{"formula": "Ca4Cu8SiGeAs6", "sg": "I-42m", "xc": "HSE06", "atomic volume [Å3/atom]": 17.5}
{"formula": "BiTaO4", "sg": "P-1", "case": "Ru substituting for Ta (site 1 of 2), 1 in 4", "xc": "PBEsol", "calculated gap between the highest occupied and lowest unoccupied levels [eV]": 0.297}
{"formula": "monoclinic RbAgO2", "sg": "C2/c, monoclinic", "case": "N at the O position (N_O), site fraction 1/16", "xc": "HSE06", "ΔE_sub [eV]": 3.71}
{"formula": "tetragonal Zr8Ni2AlGa", "sg": "P422, tetragonal", "xc": "MACE-MPA-0 (machine-learned potential)", "shear modulus (VRH average) [GPa]": 34.66, "E_Hill [GPa]": 93.99, "Γ-point frequency of the computational cell's topmost phonon branch [cm-1]": 258.4, "mixing energy relative to Zr4NiAl and Zr4NiGa in the P4/mcc structure [meV per atom]": -4.184, "Poisson's ratio ν_H in the Hill approximation": 0.356, "v_L (polycrystal) [km/s]": 4.828}
{"formula": "Te", "sg": "P3121", "case": "(0001) surface, 6.0 Å film", "xc": "PET-OMAD-S (machine-learned potential)", "E_surf [J m-2]": 0.25}
{"formula": "orthorhombic Zr3TiN4", "sg": "Cmmm, orthorhombic", "case": "neutral H interstitial defect (H_i), 32-site supercell", "xc": "OFR2", "N(E) within ~0.4 eV of E_F [states/eV per atom]": 0.361}
{"formula": "monoclinic Ga5N3As2", "sg": "C2, monoclinic", "xc": "LDA", "electron band mass [m_e]": 0.06}
{"formula": "Ti5P3", "sg": "P63/mcm", "case": "neutral P interstitial, 32-atom cell", "xc": "TM", "N(E) within ~0.4 eV of E_F [states/eV per atom]": 0.694}
{"formula": "hexagonal Sc3RhAl3Sn2", "sg": "P-62m, hexagonal", "case": "(10-10) slab, film 18.0 angstroms in thickness", "xc": "r²SCAN-L", "calculated bandgap energy [eV]": 0.00}
{"formula": "monoclinic ZrSiS4", "sg": "P2/m, monoclinic", "xc": "r²SCAN+D3(BJ)", "calculated bandgap energy [eV]": 0.00}
{"formula": "ZnPSeS2", "case": "nanosheet", "xc": "SCAN", "E_vac − E_CBM [eV]": 3.75}
{"formula": "SrCu2Se2", "sg": "P-3m1", "case": "(11-20) surface, 4.1 Å film", "xc": "HSE06", "calculated smallest direct gap [eV]": 2.119}
{"formula": "tetragonal AuAlS2", "sg": "P4_2/m, tetragonal", "xc": "r2SCAN", "heat of formation [eV atom⁻¹]": -0.80}
{"formula": "tetragonal TiNi2Cu", "sg": "P4/mmm, tetragonal", "case": "Pt at the Ni position (Pt_Ni), Pt doping level: 25%", "xc": "HSE06", "N(E) within ~0.4 eV of E_F [states/eV per atom]": 0.292}
{"formula": "monoclinic Nb2Mo4IrAl", "sg": "Pm, monoclinic", "case": "neutral vacant Al site (Va_Al), 32-site supercell", "xc": "mBEEF", "N(E) within ~0.4 eV of E_F [states/eV per atom]": 0.979}
{"formula": "TaNbVW", "sg": "F-43m", "case": "(110) surface, 6.7 Å film", "xc": "PBEsol", "calculated bandgap energy [eV]": 0.00}
{"formula": "rhombohedral Ba2AgSi", "sg": "R3m, rhombohedral", "case": "(11-20) slab, film 6.8 angstroms in thickness", "xc": "r2SCAN", "work function Φ [eV]": 2.55}
{"formula": "Fe15Si", "sg": "Pm-3m", "xc": "PBEsol+DMFT", "long-time d-shell moment in the paramagnet (maximum over sites) [Bohr magnetons]": 2.131, "largest instantaneous d-shell magnetic moment [Bohr magnetons]": 2.503}
{"formula": "InTe", "sg": "Fm-3m", "case": "Sc substituting for In, 1 in 16", "xc": "PET-OMAD-S (machine-learned potential)", "ΔE_sub [eV]": -1.91}
{"formula": "monoclinic La3Pt2Cu4", "sg": "C2/m, monoclinic", "case": "(001) slab, film 8.0 angstroms in thickness", "xc": "HSE06", "work function Φ [eV]": 3.07}
{"formula": "orthorhombic MoPt6Ni5", "sg": "Cmmm, orthorhombic", "case": "Cu at the Pt position (Cu_Pt) (next to 2 Mo, 6 Ni and 4 Pt), site fraction 1/18", "xc": "HSE06", "remark": "doubtful: the cells may be in different spin or electronic states, so their differences needn't come from the stated change", "N(E) within ~0.4 eV of E_F [states/eV per atom]": 0.354, "spin polarization ratio near the Fermi energy [%]": -5.39, "net spin magnetic moment per cell [Bohr magnetons]": 17.44, "max. atomic spin moment m_s [Bohr magnetons]": 1.367}
{"formula": "stishovite (SiO2)", "sg": "P42/mnm", "xc": "WC", "calculated bandgap energy [eV]": 5.53, "experimental value": "optical gap 8.75 eV (single crystal, 290 K, optical absorption threshold)"}
{"formula": "CsHSe", "case": "(100) film, about 10 Å thick (on the ordered crystal's own axes), with Tl for the outermost Cs", "xc": "r2SCAN", "ionisation energy [eV]": 5.18}
{"formula": "tetragonal W2Rh9Zn", "sg": "P4/mmm, tetragonal", "case": "Ga at the Zn position (Ga_Zn), site fraction 1/4", "xc": "r2SCAN", "a-axis length [Å]": 3.828, "lattice constant c [Å]": 11.45, "mean distance between the dopant and its 12 nearest neighbours [Å]": 2.721, "change in cell volume per atom [%]": 0.067}